Task: estimate the DFT-r2SCAN result for Sb substituting for Te (site 5 of 5) in MgZn4Te5 [Cm] (1 in 15).
Answer: unit-cell parameter a 7.558 Å, lattice parameter b 4.366 Å, unit-cell edge length c 18.07 Å, average distance from the impurity site to the 4 nearest atoms 2.597 Å and atomic volume change ΔΩ/Ω0 -0.227 %

Task: estimate the DFT-PBEsol result for a (110) slab of KNaH2 [P4/mmm, tetragonal] (7.7 Å thick film) (remark: doubtful: it includes the strain energy of another functional's geometry).
Answer: surface energy σ 0.11 J/m^2

Task: estimate the PET-OMAD-S+D3(BJ) (machine-learned potential) result for an isolated sheet of Al8Te4SeS3 (remark: doubtful: the cell and its end members may not have kept one structure).
Answer: mixing enthalpy ΔH_mix with respect to Al2TeSe and Al2TeS in the same 2D structure -0.926 meV atom⁻¹

Q: What does AM05 give for Si5Ge7N16 [P1, triclinic]?
A: The theoretical largest eigenvalue gap in the neighborhood of the Fermi level is 3.067 eV and the theoretical electronic gap between occupied and empty levels is 3.067 eV.

Task: estimate the DFT-r2SCAN result for a (110) slab of Ta2Nb3CN4 [I4/mmm, tetragonal] (4.4 Å thick film).
Answer: work function Φ 3.22 eV

Q: What does DFT-PBEsol give for Si_Al (site 1 of 2) in TiNbRu4Al2 [P4/mmm, tetragonal] (1 out of 8)?
A: The substitution energy E_sub is -0.63 eV.

Q: What does revPBE give for the (10-10) surface of hcp Ag [P63/mmc] (7.4 Å film)?
A: The work function Φ is 4.22 eV.
As measured, Ag (phase not stated) has a work function of 4.23 eV (average of widely scattered measurements).

Task: estimate the DFT-HSE06 result for a slab model of the (110) surface of SiO2 (around 12 Å in thickness).
Answer: theoretical E_gap 5.82 eV

Q: What does DFT-PBE give for a (10-10) slab of L11 PtCu [R-3m, rhombohedral] (3.9 Å thick film)?
A: The DOS within ~0.2 eV of EF is 0.878 states/eV per atom.

Q: What does DFT-PBEsol give for a (100) slab of MnP-type PtSi (13.9 Å thick film)?
A: The DOS within ~0.2 eV of EF is 0.295 states/eV per atom.

Task: estimate the DFT-PBE result for Ge_Al in D0c Pt3Al (1 out of 8).
Answer: unit-cell parameter a 5.517 Å, unit-cell edge length c 7.954 Å, average distance from the impurity site to the 12 nearest atoms 2.797 Å and atomic volume change ΔΩ/Ω0 0.421 %

Task: estimate the DFT-PBEsol result for antifluorite Li2O.
Answer: unit-cell parameter a 4.577 Å, density 2.070 g/cm^3, nearest-neighbor distance averaged over all atoms 1.982 Å and min. internuclear distance 1.982 Å
When Li2O (Fm-3m) is measured, a = 4.57 Å (room temperature or extrapolated to static limit) and the density is 2.01 g/cm³ (288 to 293 K).

Q: What does DFT-PBE give for a (100) slab of ferroelectric orthorhombic HfO2 (7.9 Å thick film)?
A: The nearest-neighbor distance averaged over all atoms is 2.007 Å, the slab thickness between the outermost nuclei is 7.407 Å and the min. internuclear distance is 1.972 Å.

Task: estimate the PBE+D3(BJ) result for a (11-20) slab of Al2PAs [R3m, rhombohedral] (3.9 Å thick film) (remark: doubtful: it includes the strain energy of another functional's geometry).
Answer: surface energy σ 0.87 J/m^2

Task: estimate the HSEsol result for beta-Si3N4 [P63/m].
Answer: theoretical largest eigenvalue gap in the neighborhood of the Fermi level 5.687 eV and theoretical electronic gap between occupied and empty levels 5.687 eV
When Si3N4 (amorphous) is measured, the band gap is 5.0 eV (approximate value).

Q: What does DFT (LDA) give for the (001) surface of Ru2Pt [Immm] (4.1 Å film)?
A: The DOS within ~0.2 eV of EF is 1.800 states/eV per atom.

Task: estimate the WC result for La_Ba in BaGaGeH [Cm, monoclinic] (25% La doping, +4.5% biaxial strain in the (11-20) plane).
Answer: theoretical electronic gap between occupied and empty levels 0.000 eV

Task: estimate the DFT-r2SCAN result for a (100) slab of ZrNiGe2 [Pmn21, orthorhombic] (7.8 Å thick film) (remark: doubtful: it includes the strain energy of another functional's geometry).
Answer: surface energy σ 1.26 J/m^2

Q: What does DFT-PBEsol give for Mn2ZnAl [P4/mmm, tetragonal]?
A: The bulk modulus B is 135 GPa.

Q: What does DFT-PBE give for the (110) surface of half-Heusler LuPtBi [F-43m] (11.8 Å film)?
A: The surface energy σ is 0.99 J/m^2.

Q: What does PBE+D3(BJ) give for an isolated sheet of ZrNCl [R-3m, rhombohedral] (3L)?
A: The theoretical direct band gap is 2.140 eV.
Experimentally, bulk ZrNCl (R-3m) has a smallest direct gap of 3.4 eV (at an unstated temperature, by optical absorption).

Q: What does r²SCAN+D4 give for a sheet of BiSbTe3 [R-3m] (3 layers)?
A: The cleaving energy is 0.26 J/m^2.

Task: estimate the DFT-PBE result for neutral V_C (next to 3 Nb and 3 Zr) in Zr3NbC4 [R-3m, rhombohedral] (32-atom simulation cell, with respect to the elemental phases).
Answer: defect formation energy 0.96 eV

Q: What does rVV10 give for Ge2SbGaSe5 [P3m1, trigonal]?
A: The E_f is -0.29 eV/atom.